Calculated properties

Formula  Space group  Case  experimental value  Method  Remark  Computed electronic band gap [eV]
MgVAsO6  Cm  -0.75% uniaxial strain along [001]  -  DFT (PBEsol)  -  2.20
monoclinic Mg2GeSiN4  Pc  ε = +2% along [100], all other strain components zero  -  HSE06@PBE  -  4.82
orthorhombic RuWO5  Amm2  +0.75% isotropic strain within the (100) plane  -  DFT (PBEsol)  -  0.00
AgGaSSe  -  freestanding sheet, constrained to the InGaSSe lattice  -  HSEsol  -  0.00
SnSe  -  sheet  -  hybrid DFT (HSE06)  -  1.19
tetragonal K2Zn6O7  P4_2/mnm  -  -  TPSS  doubtful: the cells may differ in a second way, such as a distortion that only some of them made, so their differences needn't come from the stated change  0.92
monoclinic In2Al2As2SbP  Pm  +2% (100) biaxial strain, out-of-plane dimension fixed  -  hybrid DFT (HSE06)  -  0.87
trigonal Sc3YIn2Ga3N9  P31m  -  -  DFT (PBE)  -  1.88
Ag2GaAlS4  Aem2  -  -  DFT (PBE)  -  0.36
tetragonal molybdenum monoboride  -  uniaxial strain ε = -1% along [110]  unstrained MoB (α, I41/amd): band gap 0 eV (metallic, no gap)  DFT (PBEsol)  -  0.00
CdZnSSe  P3m1  -  Cd0.5Zn0.5S0.5Se0.5 (wurtzite, P63mc): band gap 2.45 eV (film, 300 K, optical transmission)  mBJ  -  2.14
ZrPb2O6  C222  -  -  HSE06@PBE  -  3.01
monoclinic YScGaN3  Pm  -  -  DFT (r2SCAN)  -  1.41
orthorhombic Nb3Mo3PtAl  Pmm2  -2.25% isotropic strain within the (100) plane  -  DFT (PBEsol)  -  0.00
rhombohedral AgNbP2  R-3m  -  -  vdW-DF-C09  -  0.00
orthorhombic Ba2ZrTiO6  Amm2  ε = +1% along [100], all other strain components zero  unstrained Ba2ZrTiO6 (alloy, Pm-3m): band gap 3.3 eV (diffuse reflectance)  LDA+U  -  2.85
LaYAl2O6  R32  -  -  WC  -  4.55
γ-Si3N4  Fd-3m  -  band gap 5.05 eV (γ, spinel)  HSE06@PBE  -  4.75
titanium nitride  -  +3% (110) biaxial strain, out-of-plane dimension fixed  unstrained TiN (rock-salt (B1), Fm-3m): band gap 0 eV (a metal, no gap)  DFT (PBEsol)  -  0.00
rhombohedral NbV2MoSe6  R3  -  -  DFT (PBEsol)  -  0.00
tetragonal Ca3HfTiO7  I4mm  -  -  mBJ  -  2.79
Zn4S3O  Cm  -2.4% biaxial strain in the (010) plane  -  PBEsol+D3  -  0.98
monoclinic CoNi3Ge2Si2  Pm  strained +6.75% in shear between [001] and [010]  -  r²SCAN+SOC  -  0.00
tetragonal CaPbSn2O6  P4/mmm  -  -  HSE06@PBE  -  3.39
cubic yttrium monoselenide  Fm-3m  constrained to the YTe lattice  -  LAK  -  0.00
trigonal CdMg3O4  P3m1  -  -  AM05  -  1.23
SeS2  C2  -  -  r²SCAN+D3(BJ)  -  1.86
tetragonal Sn4ZnSe5  I4/mmm  -  -  DFT (PBEsol)  -  0.00
trigonal ZnAl2  P-3m1  -  -  WC  -  0.00
rhombohedral Fe2OS  R3m  -  -  SCAN  -  0.00
monoclinic Li2TaNbO6  C2/m  -  -  PW91  -  3.74
B2 CoAl  Pm-3m  at 12 GPa  CoAl (Pm-3m) at ambient pressure: band gap 0 eV (metallic, no gap)  DFT (PBEsol)  -  0.00